Q: What does r2SCAN give for Be6CdHgSe8 [F-43m] (on the lattice of Be6CdHgS8)?
A: The median photon energy hν for optical transitions is 6.785 eV.

Task: estimate the v2-sregTM result for Sr2FeTaO6 [P4/mmm].
Answer: electronic density of states near the Fermi level (within about 0.2 eV) 0.241 states/eV per atom, electron spin polarization in an energy window around E_F -51.88 % and max. atomic spin moment m_s 3.536 μ_B

Task: estimate the HSE06 result for Ag2CdGeS3Te [Cm].
Answer: volume 25.2 Å3/atom

Task: estimate the SCAN+rVV10 result for Mg2HfAl [P4/mmm] (on the lattice of Mg2HfIn).
Answer: electronic density of states near the Fermi level (within about 0.2 eV) 0.431 states/eV per atom and mean Fermi speed 5.410 10⁵ m/s

Task: estimate the GW (G₀W₀@r²SCAN) result for BiNbO4 [P2/c].
Answer: calculated lowest direct bandgap 3.331 eV
In experiments on BiNbO4 (P-1), the band gap is 3.36 eV (powder, diffuse reflectance).

Q: What does GFN1-xTB (tight binding) give for Al2PAs [P3m1]?
A: The lowest zone-centre optic mode frequency (negative when imaginary) is 44.47 cm^-1.

Q: What does r2SCAN give for Ag2PbS3 [Cc]?
A: The density is 5.667 g/cm^3, the mean nearest-neighbour distance is 2.516 Å, the lattice parameter a is 7.190 Å, the unit-cell parameter b is 12.46 Å, the c is 7.217 Å and the β (conventional cell) is 109.8 degrees.

Task: estimate the WC result for IrRh6In [P4/mmm] (+3% uniaxial strain along [001]).
Answer: electronic density of states near the Fermi level (within about 0.2 eV) 0.941 states/eV per atom